Mg4ZnSeTe4 (#8), +2.25% biaxial strain in the (001) plane, other dimensions held by DFT-HSE06 → mean distance to the nearest neighbour 2.709 Å, shortest distance from Zn to its first shell of neighbours 2.523 Å, longest distance from Zn to its first shell of neighbours 2.733 Å
CoSb2-type IrN2, -0.5% uniaxial strain along [010] by DFT-HSE06 → volume 9 Å³ per atom
CsCaP (#129) by DFT (LDA) → volume 32 Å³ per atom
Co2CuAl3 (#123), -0.75% biaxial strain in the (100) plane by DFT-PBEsol → density of states within about 0.2 eV of the Fermi level 0.418 states/eV per atom, energy relative to the unstrained cell 1.145 meV/atom, mean in-plane stress, positive in tension -2.061 GPa
Ni8Li (I4/mmm) by MACE-MPA-0 (machine-learned potential) → shear modulus (Hill average) 75.84 GPa, Young's modulus (Hill average) 197.2 GPa, elastic constant C11 294.5 GPa, elastic constant C12 65.76 GPa, elastic constant C13 133.9 GPa, elastic constant C33 225.8 GPa
C15 PuAl2 by MACE-MPA-0 (machine-learned potential) (remark: not the ground state) → lowest optical phonon at the zone centre (negative if imaginary) 61.81 cm⁻¹
V2RuIrRh8 (#12), +2.4% shear strain between [100] and [010] by HSE12s → theoretical band gap 0.0 eV
antiperovskite Ti3AlN, +3.6% uniaxial strain along [001] by DFT-PBEsol → theoretical band gap 0.0 eV
GeCl2Br2 (#15), at 6 GPa by HSE06+D3 → theoretical band gap 4.4 eV
CoRuNi2Cu8 (#139) by MACE-MPA-0 (machine-learned potential) → lowest optical phonon at the zone centre (negative if imaginary) 84.45 cm⁻¹
Co4Mn3Fe (#229) by PBEsol+DMFT → largest lasting moment of a d shell in the paramagnet 3.186 μB, largest instantaneous moment of a d shell 3.431 μB
Ta4SnC2As (#187), +1.6% biaxial strain in the (0001) plane by HSE12s → volume 15 Å³ per atom
Ta7Ge (Pm-3), on the lattice of V7Ge by r2SCAN+rVV10 → density of states within about 0.2 eV of the Fermi level 0.725 states/eV per atom
TiSn2Pt2Se10 (#156) by vdW-DF2 → formation energy -0.4 eV per atom
TaNb3N4 (#11), at 12 GPa by SevenNet-l3i5 (machine-learned potential) → volume 11 Å³ per atom
Ca3TiN3 (#63) by DFT (LDA) (remark: doubtful: it includes the strain energy of another functional's geometry) → formation energy -1.4 eV per atom
Fe2Rh2Pd3 (#160) by DFT-HSE06 → theoretical band gap 0.0 eV
AlOBr (#59) by HSE06+D3(BJ) → theoretical smallest direct gap 5.867 eV
ScSb5Te9 (#156) by DFT-r2SCAN → theoretical smallest direct gap 0.443 eV
K2CN2 (C2/m) by LAK → theoretical smallest direct gap 3.763 eV
GeSi6C3 (#160) by DFT-HSE06 → theoretical band gap 0.0 eV
PbZnSTe (R3m), at 0.5 GPa by DFT-PBEsol → volume 24 Å³ per atom
CTe2 (#136) by M06-SX → theoretical smallest direct gap 1.825 eV
β′-MoO3 by DFT-PBEsol → theoretical smallest direct gap 1.284 eV; vs expt.: MoO3 (orthorhombic alpha-MoO3, Pnma): smallest direct gap 3.2 eV (nanostructure, diffuse reflectance spectroscopy)